First-principles data

1. Sr2TeBr2 (space group P-3m1), (11-20) surface, 9.5 Å film: HSE06 E_vac − E_VBM 5.59 eV
2. (100)-oriented KCd2F5 surface (space group #71), d_slab = 5.2 Å: r2SCAN+D3(BJ)-ATM E_vac − E_VBM 7.08 eV
3. (100)-oriented SrTcO3 surface (space group #12), d_slab = 12.2 Å: PBEsol E_vac − E_VBM 3.50 eV
4. ZrSe2 (space group #186), atomically thin sheet, 4 monolayers: r2SCAN+rVV10 (remark: doubtful) E_vac − E_VBM 6.00 eV; vs observed: ZrSe2 (P-3m1): ionisation energy = 6.12 eV (single crystal, (001) face, photoemission)
5. AcTlI, atomically thin sheet: r2SCAN E_vac − E_VBM 4.01 eV
6. (11-20)-oriented Mg2Cd2Se3Te surface (space group #160), d_slab = 4.3 Å: r2SCAN+D3(BJ)-ATM E_vac − E_VBM 6.23 eV
7. (001)-oriented Sr2SiF8 surface (space group #12), d_slab = 8.7 Å: PBEsol E_vac − E_VBM 6.37 eV
8. (10-10)-oriented Ga2AlSb3 surface (space group #186), d_slab = 11.2 Å: HISS+SOC E_vac − E_VBM 5.04 eV
9. (100)-oriented Ag2HgGeSe4 surface (space group #121), d_slab = 11.8 Å: optPBE-vdW E_vac − E_VBM 6.03 eV
10. Cu2SnCl6 (space group #148), atomically thin sheet, 2 monolayers: MGGAC (remark: doubtful: the run may have ended in a false, metastable or unconverged electronic or spin state) E_vac − E_VBM 5.98 eV
11. Rb3NiO2, slab model of the (100) surface, about 9 Å thick, with cesium in place of the outermost rubidium: MS-B86bl E_vac − E_VBM 1.14 eV
12. (110)-oriented Ga3PAs2 surface (space group #36), d_slab = 11.6 Å: HSE06 E_vac − E_VBM 5.52 eV